Simulation summary

Calculations on Zr3Mg [#221] with PET-OMat-S (machine-learned potential) yield a volume per atom of 22.4 Å^3/atom.
With MACE-MPA-0 (machine-learned potential), we obtain for NaKSb2O6 [#146] a volume per atom of 15.0 Å^3/atom.
With PET-OMat-S (machine-learned potential), we obtain for RuNiCo2Si8 [#123] a volume per atom of 13.6 Å^3/atom.
With PET-OMAD-S (machine-learned potential), we obtain for Al5AsSb4 [#8] a volume per atom of 27.8 Å^3/atom.
Calculations on Co2LaGe [#166] with PET-OMat-S (machine-learned potential) yield a volume per atom of 18.3 Å^3/atom.
Calculations on Li2SbNbO6 [#148] with MACE-MPA-0+D3(BJ) (machine-learned potential) yield a volume per atom of 10.7 Å^3/atom.
Calculations on vacancy-ordered double perovskite Cs2SnCl6 [Fm-3m] with PBEsol yield a volume per atom of 30.8 Å^3/atom. As measured, it has a volume of 30.97 Å³/atom (diffraction).
Calculations on Cr3Ag3SeS2Te3 [#8] with PBEsol yield a volume per atom of 21.8 Å^3/atom.
Calculations on ZrTiO4 [P21/m] with PET-MAD-S 1.6 (machine-learned potential) yield a volume per atom of 10.9 Å^3/atom.
Calculations on Ga4SbP3 [#215] with LDA yield a volume per atom of 21.5 Å^3/atom.
With SevenNet-0 (machine-learned potential), we obtain for InNi2Sb [#31] a volume per atom of 16.6 Å^3/atom.
Calculations on triclinic RuP4 with PET-MAD-S 1.6 (machine-learned potential) yield a volume per atom of 15.8 Å^3/atom. Experiment gives it a volume of 15.44 Å³/atom (diffraction).
Calculations on Re2VAl [#216] with PET-OMAD-S (machine-learned potential) yield a volume per atom of 14.0 Å^3/atom.
Calculations on Si2GeC [P-4m2] with r2SCAN yield a volume per atom of 15.2 Å^3/atom.
Calculations on Cu3RbS2 [#12] with PET-MAD-S 1.6 (machine-learned potential) yield a volume per atom of 18.6 Å^3/atom.
With PBE, we obtain for Te [C2] a volume per atom of 35.1 Å^3/atom. Measurements on Te (P3221) find a volume of 33.77 Å³/atom (diffraction).
With PBEsol, we obtain for SnCeBa2O6 [#123] a volume per atom of 15.6 Å^3/atom.
Calculations on NbTiO4 [#65] with SevenNet-0 (machine-learned potential) yield a volume per atom of 11.5 Å^3/atom.
Calculations on HfZr7C5N3 [Cm] with PBE yield a volume per atom of 12.7 Å^3/atom.
With MACE-MPA-0 (machine-learned potential), we obtain for Al6Ni5Pd [#12] a volume per atom of 12.4 Å^3/atom.
Calculations on W2S3Se [Cm] with rev-vdW-DF2 yield a volume per atom of 18.7 Å^3/atom.
With PBE, we obtain for Ti3Al8 [C2/m] a volume per atom of 16.1 Å^3/atom.
Calculations on hexagonal BiNa3 [#194] with LDA yield a volume per atom of 28.8 Å^3/atom.
Calculations on Hf3ZrAl4N8 [P-3m1] with PET-OMat-S (machine-learned potential) yield a volume per atom of 10.5 Å^3/atom.